| formula | space group | system | functional | remark | result | expt. |
|---|---|---|---|---|---|---|
| RbOH | P21/m | +1.5% biaxial strain in the (010) plane, other dimensions held | LDA | - | directionally averaged hole effective mass (harmonic mean) 1.701 m₀; energy relative to the unstrained structure 1.004 meV atom⁻¹; average of the two in-plane principal stresses (tension taken as positive) 0.982 GPa | - |
| InS | P63/mmc | - | r²SCAN+rVV10+SOC | - | directionally averaged hole effective mass (harmonic mean) 0.337 m₀; G_VRH 17.24 GPa; aggregate Young's modulus Y (VRH) 43.77 GPa; c11 81.64 GPa; c12 28.65 GPa | - |
| Ta5CN4 | R-3m | at p = 1.5 GPa | SevenNet-l3i5 (machine-learned potential) | - | atomic volume 10.8 Å³ per atom | - |
| TaZrRuN3 | P-6 | - | AM05 | - | calculated band gap 0.00 eV | - |
| InGa7Te3Se5 | P3m1 | - | rev-vdW-DF2 | doubtful: it includes the strain energy of another functional's geometry | ΔE_f -0.44 eV atom⁻¹ | - |
| ErTi2Fe3Ge3 | Ima2 | - | PBE | - | ΔE_f -0.49 eV atom⁻¹ | - |
| Cr3GaO | Pm-3m | at p = 5 GPa | vdW-DF-cx | without LO-TO splitting | maximum zone-center phonon frequency (no LO-TO splitting) 527 cm^-1 | - |
| cubic STO | Pm-3m | at p = 3 GPa | MACE-MPA-0 (machine-learned potential) | - | incompressibility 186 GPa | SrTiO3 (Pm-3m) at ambient pressure: bulk modulus = 176 GPa |
| Pd5TlAs | P4/mmm | uniaxial [100] strain of -2% | PET-OMat-S (machine-learned potential) | - | energy relative to the unstrained structure 1.874 meV atom⁻¹; tension-positive uniaxial stress -1.682 GPa | - |
| Au2In3Sn | R-3m | R-3m ordered phase, 25% dissimilar pairs | r²SCAN | - | mass density 9.869 g/cm³; average nearest-neighbor distance ⟨d_NN⟩ 2.846 angstrom; a-axis lattice constant 4.659 angstrom; lattice constant c 46.03 angstrom | - |
| wurtzite ZnS | P63mc | -2.4% biaxial strain in the (0001) plane | PBE | - | static k value 8.8 | ZnS (sphalerite, F-43m): static permittivity = 8.32 (single crystal, clamped (constant strain)) |
| InGaO3 | R3c | (10-10) plane strained biaxially by -1% | PBEsol | - | calculated direct band gap 1.806 eV | unstrained InGaO3 (β-Ga2O3 type, C2/m): band gap = 3.3 eV (approximate) |
| Ba2LaSbS6 | Fm-3m | - | PET-OMAD-S (machine-learned potential) | - | ΔE_f -1.33 eV atom⁻¹ | - |
| β-sodium disulfide | - | (0001) plane strained biaxially by +3% | GW (G0W0@PBEsol) | - | calculated band gap 2.95 eV | - |
| Co3NiSi8 | C2/m | - | PBE | - | atomic volume 12.9 Å³ per atom | - |
| TiAuLi2 | P4/mmm | - | PET-OMat-S (machine-learned potential) | without LO-TO splitting | maximum zone-center phonon frequency (no LO-TO splitting) 443 cm^-1 | - |
| CuIn5O8 | F-43m | +1.5% uniaxial strain along [001] | PBEsol+U | - | calculated band gap 0.00 eV | - |
| LAO | P3m1 | - | SCAN | - | ΔE_f -3.09 eV atom⁻¹ | LaAlO3 (perovskite, R-3c): formation enthalpy = -1801.6 kJ/mol (298 K) |
| BaZrO2Cl2 | P4mm | at 8 GPa | PBE | - | calculated band gap 2.13 eV | - |
| ordered SnS0.6Se1.4 | Cm | (010) plane strained biaxially by +0.8% | PET-OMat-S+D3(BJ) (machine-learned potential) | - | atomic volume 25.2 Å³ per atom | - |
| HfTi5C3N3 | Pm | under +4.5% shear between [001] and [010] | PW91 | - | near-Fermi-level density of states (DOS, window half-width ≈ 0.4 eV) 0.322 states/eV per atom | - |
| PNbS4 | P-6m2 | - | PBE | doubtful: it includes the strain energy of another functional's geometry | ΔE_f -0.33 eV atom⁻¹ | - |
| ordered Sb2Se0.5Te2.5 | Cm | - | rev-vdW-DF2 | - | calculated band gap 0.00 eV | - |
| ordered Cd0.5Zn0.5Te | R3m | - | PBE+rVV10L | - | m_e* 0.06 m₀ | - |
| Sn2Cu | Fm-3m | - | PBE+D3(BJ) | doubtful | near-Fermi-level density of states (DOS, window half-width ≈ 0.2 eV) 0.464 states/eV per atom; Fermi velocity averaged over the Fermi surface 11.27 10⁵ m/s | - |
| TiSn2S6 | P-3m1 | (0001) plane strained biaxially by +2.4% | PBE+D3(BJ) | - | energy relative to the unstrained structure 10.95 meV atom⁻¹; average of the two in-plane principal stresses (tension taken as positive) 3.415 GPa | - |
| In3AlP2As2 | C2 | - | PBEsol0 | - | calculated band gap 1.85 eV | - |
| lithium osmate | R-3c | (0001) plane strained biaxially by +3% | PBEsol | - | atomic volume 10.0 Å³ per atom | - |
| GdRu4Ga8 | I4/mmm | (001) plane strained biaxially by +3% | PBEsol | - | near-Fermi-level density of states (DOS, window half-width ≈ 0.4 eV) 0.765 states/eV per atom; spin polarisation near the Fermi level 0.25 %; largest on-site spin moment 6.791 μB; energy relative to the unstrained structure 15.57 meV atom⁻¹; average of the two in-plane principal stresses (tension taken as positive) 4.575 GPa | - |
| WRu2 | Fd-3m | - | PBE | - | ΔE_f 0.34 eV atom⁻¹ | - |
| AlLaFe2O6 | R3 | - | PBEsol | - | largest on-site spin moment 3.573 μB | - |
| silicon carbide | R-3m | uniaxial [11-20] strain of +1.6% | GFN1-xTB (tight binding) | - | calculated band gap 0.93 eV | unstrained SiC (6-layer polytype, P63mc): band gap = 3.02 eV (an indirect gap, less the exciton's binding energy, at 4.2 K, by photoluminescence) |